{"compound": "MgCdS2", "space_group": "P3m1", "system": "+1% biaxial strain in the (10-10) plane", "method": "r²SCAN", "harmonic mean of the directional hole effective masses [mₑ]": 0.596, "E_strained − E_unstrained [meV/atom]": 1.245, "avg. in-plane stress (+ = tension) [GPa]": 0.830}
{"compound": "Cu2HgGeSe3Te", "space_group": "Cm", "method": "r²SCAN", "shortest Cu–X distance (X in the first shell) [angstrom]": 2.407, "largest Cu–ligand distance in the first coordination shell [angstrom]": 2.556}
{"compound": "LaTaO4", "space_group": "Pbca", "system": "-2.4% biaxial strain in the (001) plane", "method": "r2SCAN+SOC", "mean atomic volume [Å³ per atom]": 13.6, "measured": "unstrained LaTaO4 (Pbca): volume 13.66 Å³/atom (diffraction)"}
{"compound": "bismuth orthoniobate (BiNbO4)", "space_group": "I4_1/amd", "method": "r²SCAN", "harmonic mean of the directional hole effective masses [mₑ]": 0.642, "VRH shear modulus G [GPa]": 35.20, "Young's modulus E in the Hill approximation [GPa]": 96.56, "single-crystal elastic constant C11 [GPa]": 214.6, "single-crystal elastic constant C12 [GPa]": 57.68}
{"compound": "URh2Ge2", "space_group": "I4/mmm", "system": "+0.8% uniaxial strain along [100]", "method": "HSE12s", "theoretical band-gap energy [eV]": 0.00, "measured": "unstrained URh2Ge2 (phase not stated): band gap 0 eV (a metal, no gap)"}
{"compound": "Fe2Pd3Ni3", "space_group": "Pm", "method": "PBEsol+SOC", "theoretical band-gap energy [eV]": 0.00}
{"compound": "VW2Si6", "space_group": "Immm", "system": "at 8 GPa", "method": "PET-OMAD-S (machine-learned potential)", "mean atomic volume [Å³ per atom]": 12.6}
{"compound": "Fe5Pd", "space_group": "P-3m1", "method": "EAM (force field)", "bulk modulus K [GPa]": 121}